Simulation summary

rhombohedral yttrium nickel selenide Y2Ni2Se (R-3m, #166), (11-20) face, 7.8 Å thick film by PBEsol+DMFT -> largest persistent d-electron local moment in the paramagnet 0.094 μ_B, largest instantaneous d-shell magnetic moment 1.016 μ_B, mass enhancement factor 1.230
CuGa2AsTe2, (100)-oriented film, roughly 10 angstroms thick, using the ordered phase's crystallographic axes, outermost arsenic atoms replaced by phosphorus by HSE06 -> conduction band minimum below the vacuum level 4.0 eV
orthorhombic Ba-Al compound Ba3Al4 (Immm, #71) by LDA -> DOS within ~0.2 eV of EF 1.050 states/eV per atom
triclinic indium gallium aluminum arsenide In3Ga2Al2As7 (P1, #1), neutral arsenic on the aluminum site (AsAl) (site 1 of 2), calculated in a cell of 28 atoms by r2SCAN -> average outward relaxation of the first-neighbor shell around the defect 0.134 Å, largest atomic shift in the host crystal 0.149 Å
monoclinic FrAgSnCl2F4 (C2, #5) by PBEsol -> average electronic part of the relative permittivity 2.471, directionally averaged long-wavelength refractive index 1.572
tetragonal Ba-La-Rh compound Ba2LaRh (P4/nmm, #129), (100) face, 10.2 Å thick film by r²SCAN+rVV10 -> surface energy γ 0.7 J/m2
Ti5Pt5Ge3Si2 (Imm2), neutral Pt vacancy (site 2 of 3), 30-atom cell by vdW-DF2 -> calculated widest gap in the density of states around EF 0.564 eV, calculated E_LUMO − E_HOMO 0.564 eV
rhombohedral La4Te3S (R-3m, #166), (11-20) face, 6.5 Å thick film by PBEsol -> electron work function 2.7 eV
monoclinic cesium thallium arsenide Cs2TlAs (P2_1/m, #11), (010) face, 9.9 Å thick film by WC -> calculated band-gap energy 0.6 eV
hexagonal Sr-Ga-Bi compound Sr5Ga5Bi (P-6m2, #187), neutral strontium vacancy (VSr) (14-fold site), calculated in a cell of 33 atoms by PBEsol -> DOS within ~0.4 eV of EF 0.323 states/eV per atom
monoclinic zinc cadmium selenide Zn8CdSe9 (Cm, #8), middle pair by SevenNet-0 (machine-learned potential) -> energy change ΔE on forming the pair from isolated defects -0.043 eV
orthorhombic barium manganese tantalum oxide Ba4MnTaO8 (Cmmm, #65), neutral interstitial hydrogen (H_i), calculated in a cell of 28 atoms by HSE06 -> calculated widest gap in the density of states around EF 2.002 eV, calculated E_LUMO − E_HOMO 2.002 eV, total spin magnetic moment of the cell 9 μ_B, largest local magnetic moment (spin contribution) 4.493 μ_B
W2Mo3S2Se8 (Cm), sheet, 1 layer by r²SCAN+D3(BJ) -> mh* (harmonic average over directions) 0.521 m0
SiN2 (Pa-3), (110) surface, 9.4 Å film by WC (remark: doubtful: it includes the strain energy of another functional's geometry) -> surface energy γ 4.8 J/m2
rhombohedral Ir4Bi4Te3S (R3, #146) by r2SCAN -> atomic volume 23 A^3/atom
cubic K-Au compound KAu (Pm-3m, #221) by PBEsol -> calculated band-gap energy 0.0 eV
tetragonal Au-Ag-In compound AuAgIn (P4/nmm, #129) by r2SCAN -> lattice parameter a 3.640 Å, length of lattice vector c 8.750 Å, mass per unit volume 12.02 g cm⁻³, avg. NN distance rNN 2.904 Å, minimum interatomic distance 2.899 Å
SrCaPd2CuGe3 (P1) by r²SCAN+D3(BJ) -> DOS within ~0.4 eV of EF 0.507 states/eV per atom
monoclinic AgPb2ClBr4 (C2/m, #12), (100) face, 11.9 Å thick film by r2SCAN -> calculated band-gap energy 2.4 eV
monoclinic Rh2AsBi (P2_1/c, #14), (100) face, 7.6 Å thick film by PET-OMat-S (machine-learned potential) -> surface energy γ 0.5 J/m2
monoclinic cesium protactinium fluoride Cs2PaF7 (C2/c, #15), (001) face, 13.9 Å thick film by HISS -> calculated minimum direct band gap 7.413 eV
trigonal Zr3S2Te4 (P3m1, #156) by r²SCAN+D3(BJ) (remark: doubtful) -> DOS within ~0.4 eV of EF 0.193 states/eV per atom
monoclinic silver cobalt fluoride AgCoF4 (P2/m, #10), nickel at the cobalt position (NiCo), 1-in-4 replacement by PBEsol -> lattice parameter a 5.076 Å, unit cell dimension b 3.090 Å, length of lattice vector c 5.101 Å, average nearest-neighbor distance at the 6-coordinate dopant site 1.919 Å, relative change in volume per atom -1.321 %
orthorhombic potassium tantalum arsenide K7TaAs4 (Pmn2_1, #31) by PBE0 -> calculated widest gap in the density of states around EF 2.441 eV, calculated E_LUMO − E_HOMO 2.441 eV [measured: band gap = 1.8 eV]
orthorhombic Ga2B3P5 (Imm2, #44) by r²SCAN+rVV10 -> calculated widest gap in the density of states around EF 0.343 eV, calculated E_LUMO − E_HOMO 0.343 eV
MnTe2S6 (C2/m), sheet, 1 layer by r2SCAN -> net spin moment 0.3 μB/atom
tetragonal La-Y-Al-Ga compound La2Y2Al3Ga (P-4m2, #115) by r2SCAN -> atomic volume 25 A^3/atom
stannite CuZn2InS4 (I-42m, #121), (100) face, 10.8 Å thick film by r²SCAN+D3(BJ)-ATM+SOC -> conduction band minimum below the vacuum level 3.6 eV
Hg2MgBe2Se3Te2 (Cm) by PBEsol -> compression modulus 52 GPa
rhombohedral SrLaAsS (R3m, #160), (11-20) face, 4.3 Å thick film by GW (G0W0@PBEsol) -> calculated band-gap energy 3.0 eV
rhombohedral magnesium cobalt bismuth oxide MgCo2BiO6 (R3, #146), neutral cobalt on the magnesium site (CoMg), 40 atoms per supercell, pure elements as reference by r²SCAN+rVV10 (remark: doubtful: the run may have ended in a false, metastable or unconverged electronic or spin state) -> defect formation energy 4.4 eV
orthorhombic Si4Ge3Sn (Cmm2, #35), cobalt at the silicon position (CoSi) (next to 1 Ge, 2 Si and 1 Sn), 1-in-16 replacement by r2SCAN -> energy of substitution 1.6 eV